## Al2Cu (Pmmm, #47)
r2SCAN-L results
remark: doubtful: it relaxed to a cell whose proportions differ from the given one's by over 8%
cell volume per atom: 14 Å^3/atom
measured: Al2Cu (I4/mcm): volume 14.96 Å³/atom (diffraction)